Calculated properties

We ran HSE06 on GaZnAgTe₃ (I-42d, tetragonal) and found that its theoretical smallest direct gap is 1.40 eV and its theoretical E_g (with SOC) is 1.14 eV.
When chalcopyrite SnBeAs₂ (I-42d, tetragonal) is calculated with HSE06, the theoretical smallest direct gap is 1.46 eV and the theoretical E_g (with SOC) is 1.12 eV.
When Ge3N4 (Fd-3m) is measured, the density is 6.57 g/cm³ (γ, spinel). We ran HSE06 on γ-germanium(IV) nitride and found that its theoretical smallest direct gap is 3.53 eV, its theoretical E_g (with SOC) is 3.46 eV, its calculated density is 6.62 g/cm^3 and its E_hull (compound itself excluded from the hull) is 120 meV per atom.
When Be₃ZnTe₄ (P-43m, cubic) is calculated with r2SCAN+rVV10, the theoretical smallest direct gap is 2.21 eV.
Experimentally, NdFeO3 (Pnma) has an optical gap of 2.06 eV (orthorhombic). We ran r²SCAN on NdFeO3 (Pnma) (remark: 4f levels left out) and found that its theoretical smallest direct gap is 1.69 eV.
We ran HSE06 on BiAgOSe (P4/nmm, tetragonal) and found that its theoretical smallest direct gap is 1.44 eV.
Measurements on Tl2Te3 (C2/c) find a band gap of 0.7 eV and a band gap of 0.7 eV (single crystal, conductivity and Hall effect). We ran HSE06 on dithallium tritelluride (C2/c, monoclinic) and found that its theoretical smallest direct gap is 1.10 eV and its theoretical E_g (with SOC) is 0.67 eV.
When MnCaNaH₆ (F-43m, cubic) is calculated with HSE06, the theoretical smallest direct gap is 2.69 eV.
We ran HSE06 on NbTaO₄ (I4₁/a, tetragonal) and found that its theoretical smallest direct gap is 1.63 eV, its theoretical E_g (with SOC) is 1.45 eV, its calculated density is 8.03 g/cm^3 and its E_hull (compound itself excluded from the hull) is 55 meV per atom.
When In₄BaSe₇ (Pmn2₁, orthorhombic) is calculated with HSE06, the theoretical smallest direct gap is 2.08 eV.
We ran HSE06 on MgY₂BaO₅ (Pnma, orthorhombic) and found that its theoretical smallest direct gap is 5.04 eV.
When Ga₆Ba₅O₁₄ (Cmc2₁, orthorhombic) is calculated with HSE06, the theoretical smallest direct gap is 4.64 eV.